B2 MgLi, external pressure of 6 GPa by PBE → lattice constant a 3.244 Å, density 1.520 g/cm³, mean distance to the nearest neighbour 2.810 Å, shortest distance from Mg to its first shell of neighbours 2.810 Å, longest distance from Mg to its first shell of neighbours 2.810 Å, change in volume -15.56 %
trigonal MgCu2SiS4 in P-3m1, no. 164 by MACE-MPA-0 (machine-learned potential) → bulk modulus 46 GPa
NaCu3O2 in R-3m, at 5 GPa by HSE06 → calculated band gap 2.80 eV
indium antimonide-I, -2% uniaxial strain parallel to [001] by optB88-vdW (remark: without LO-TO splitting) → highest zone-center phonon frequency 171 cm-1; vs experiment: unstrained InSb (F-43m): highest zone-centre phonon 179.5 cm⁻¹ (300 K, THz-TDS and far-FTIR reflectivity)
germanium-I, external pressure of 8 GPa by PET-MAD-S 1.6 (machine-learned potential) → bulk modulus 105 GPa; vs experiment: Ge (Fd-3m): bulk modulus 76 GPa (isotropic aggregate from single-crystal elastic data)
Sr2TiMnO6 in P4/mmm, at 8 GPa by PBE+U (remark: not the ground state; doubtful) → density of states within about 0.2 eV of the Fermi level 0.058 states/eV per atom, spin polarisation near the Fermi level -13.33 %
CaC2-II in C2/c by r2SCAN → calculated smallest direct gap 3.002 eV
Hg-1223 (Cu3Ca2Ba2HgO8), (001) in-plane biaxial strain of -0.5% by PBE → calculated band gap 0.00 eV
cubic OsCa2H6 in Fm-3m, no. 225, +2% biaxial strain in (110), no Poisson relaxation by PBE → energy relative to the unstrained cell 3.671 meV/atom, mean in-plane stress, positive in tension 2.657 GPa
trigonal Sn4AuPd6Ag in P-3m1, no. 164 by PBEsol (remark: doubtful) → density of states within about 0.4 eV of the Fermi level 0.379 states/eV per atom
TiCu in P-6m2 by revPBE → density of states within about 0.2 eV of the Fermi level 1.173 states/eV per atom, mean Fermi velocity 2.738 10⁵ m/s
rhombohedral ordered RuGe0.25Si0.75 in R3, no. 146, (0001) in-plane biaxial strain of +1.5% by PBEsol → lattice constant a 6.759 Å, lattice constant c 8.183 Å, density 8.636 g/cm³, mean distance to the nearest neighbour 2.407 Å, shortest distance from Si to its first shell of neighbours 2.406 Å, longest distance from Si to its first shell of neighbours 2.986 Å
tetragonal SnAs2S2Te2 in I-4m2, no. 119 by r2SCAN → calculated band gap 0.00 eV
orthorhombic PbSi3C4 in Amm2, no. 38, Imm2 ordered phase by PBEsol → energy relative to the Amm2 order 0.000 meV/atom
Ba2MnReSb4 in I-4m2 by SevenNet-0 (machine-learned potential) → lowest optical phonon at the zone centre (negative if imaginary) -37.47 cm⁻¹
tetragonal Hf2N2O in I4/mmm, no. 139 by PBEsol → shear modulus (Hill average) 43.69 GPa, Young's modulus (Hill average) 120.8 GPa, Poisson's ratio (Hill average) 0.382, longitudinal speed of sound in a polycrystal 5.405 km/s, transverse speed of sound in a polycrystal 2.362 km/s, elastic Debye temperature 308.8 K
CuAu-ordered Ga2PAs in P-4m2, -1% biaxial strain in the (001) plane by GFN1-xTB (tight binding) → energy relative to the unstrained cell 1.513 meV/atom, mean in-plane stress, positive in tension -1.040 GPa
Hg2SeTe in R3m, at 6 GPa by PBEsol (remark: without LO-TO splitting) → highest zone-center phonon frequency 190 cm-1
tetragonal TiPbCu2Se4 in I-4, no. 82 by PBE → calculated band gap 0.44 eV
orthorhombic Al5Ag2Ni in Pmm2, no. 25, (001) in-plane biaxial strain of -2.4% by MACE-MPA-0 (machine-learned potential) → energy relative to the unstrained cell 5.387 meV/atom, mean in-plane stress, positive in tension -2.133 GPa
orthorhombic NiTiGe2Si2 in F222, no. 22 by PBE → volume 14.6 Å³/atom
hexagonal ε-niobium nitride, initial space group P63/mmc by PET-OMat-S (machine-learned potential) → volume 11.1 Å³/atom; vs experiment: NbN (Fm-3m): volume 10.47 Å³/atom (diffraction)
ZrNBr, sheet, +2% biaxial strain in its plane by LDA → hole mass (harmonic mean over directions) 1.606 m_e, energy relative to the unstrained cell 10.57 meV/atom, mean in-plane stress, positive in tension 4.300 N/m
orthorhombic NiYBaO4 in Pnma, no. 62 by PBE+U → lattice constant a 6.667 Å, lattice constant b 5.686 Å, lattice constant c 9.941 Å
hexagonal NbLuSe4 in P-6m2, no. 187 by PBE+D3(BJ) → density of states within about 0.2 eV of the Fermi level 1.067 states/eV per atom, elastic constant C11 64.78 GPa, elastic constant C12 69.54 GPa, elastic constant C13 21.14 GPa, elastic constant C33 45.02 GPa, elastic constant C44 3.84 GPa
monoclinic Ti6ZrN7 in C2/m, no. 12 by r2SCAN → formation energy -1.95 eV/atom
rhombohedral CdSiSeTe2 in R3m, no. 160, -3.6% biaxial strain in (0001), no Poisson relaxation by rVV10 → mean distance to the nearest neighbour 2.775 Å, shortest distance from Se to its first shell of neighbours 2.694 Å, longest distance from Se to its first shell of neighbours 2.889 Å
monoclinic PtPdGeSi in Pm, no. 6, +1.5% biaxial strain in (001), no Poisson relaxation by rVV10 → density of states within about 0.2 eV of the Fermi level 0.258 states/eV per atom
BaCaTi2O6 in P4/mmm by r2SCAN → density 5.055 g/cm³, mean distance to the nearest neighbour 2.107 Å, lattice constant a 3.931 Å, lattice constant c 7.848 Å, mean distance from the Ti site to its 6 nearest neighbours 1.965 Å
fcc nickel, AFM, alternating (111) planes by LDA (remark: doubtful) → density of states within about 0.4 eV of the Fermi level 2.049 states/eV per atom
rhombohedral OsIrLi2O6 in R-3, no. 148, (0001) in-plane biaxial strain of -1% by PBE → volume 10.0 Å³/atom
Hf3MoN4 in Cmmm by SCAN → density of states within about 0.2 eV of the Fermi level 0.234 states/eV per atom